| Formula | Space group | Case | Method | Remark | Ionisation energy [eV] | experiment |
|---|---|---|---|---|---|---|
| CdHgS₂ | P3m1 | (112̄0) facet, 4.2 Å thick film | PBEsol | - | 5.89 | - |
| wurtzite AlP | P6₃mc | (101̄0) facet, 6.7 Å thick film | r²SCAN+D4 | - | 5.98 | - |
| 2H-WS₂ | P6₃/mmc | 2D sheet, 1 layer thick | HSE06@PBE | - | 5.89 | WS2 (R3m): ionisation energy 5.74 eV (film, 1 layer) |
| InGaNAs | - | thin (112̄0)-oriented layer, about 7 Å thick, orientation given in the ordered crystal's axes, with phosphorus in place of the outermost arsenic | PBE | - | 4.68 | - |
| CsCl | Pm3̄m | (110) facet, 16.8 Å thick film | PBE+D4 | - | 5.17 | CsCl (Pm-3m): ionisation energy 7.71 eV (photoelectric threshold) |
| SnSi₃ | C2/m | (100) facet, 9.9 Å thick hydrogen-passivated film | PBEsol | - | 4.67 | - |
| orthorhombic Sb₂Se₃ | Pnma | 2D sheet, 2-layer-thick film | r2SCAN | - | 5.32 | Sb2Se3 (orthorhombic, Pbnm setting, Pnma): ionisation energy 5.13 eV ((100) face, XPS valence band edge and secondary electron cut-off) |
| LiOH | P4/nmm | 2D sheet, 1 layer thick | PBE+D3(BJ) | - | 5.11 | - |
| CuI | P3m1 | 2D sheet, 1 layer thick | HSE06 | - | 5.60 | CuI (F-43m): ionisation energy 6 eV (photoemission threshold) |
| InN | - | (112̄0) facet, 5.3 Å thick film | PBE | - | 5.19 | - |
| InS | P6₃/mmc | 2D sheet, 4-layer-thick film | PBE | - | 5.73 | - |
| HfSn₃Se₈ | P3̄m1 | 2D sheet, 2-layer-thick film | PBE+D3(BJ) | - | 5.96 | - |
| InGaSSe | P3m1 | 2D sheet, 1 layer thick | PBE+D3(BJ) | - | 5.78 | - |
| t-ZrO₂ | - | (100) facet, 5.4 Å thick film | PBEsol | - | 4.75 | - |
| 3R-MoSSe | R3m | sheet, 2 layers | r2SCAN | doubtful | 5.97 | - |
| ScAlN₂ | P3m1 | (112̄0) facet, 8.3 Å thick film | PBE | - | 4.09 | - |
| WMoS₄ | Pm | 2D sheet, 3-layer-thick film | HSE06@PBE | doubtful | 5.44 | - |
| α-RbAlF₄ | P4/mbm | (100) facet, 10.4 Å thick film | HSE06 | - | 9.06 | - |
| MgZnSe₂ | P3m1 | (112̄0) facet, 6.1 Å thick film | PBEsol | - | 5.97 | - |
| Sn3GeS4Se4 | - | sheet | PBE | doubtful | 6.20 | - |
| rhombohedral Al₄C₃ | - | (112̄0) facet, 8.3 Å thick film | PBE+D3(BJ) | - | 4.73 | - |
| Al2PAs | Pmn21 | (110) surface, 13.6 Å film | r2SCAN | - | 5.73 | - |
| GeTe | - | 2D sheet | PBEsol | - | 4.17 | - |
| 1T-SnSe₂ | - | 2D sheet, 4-layer-thick film | r²SCAN+rVV10 | - | 6.18 | - |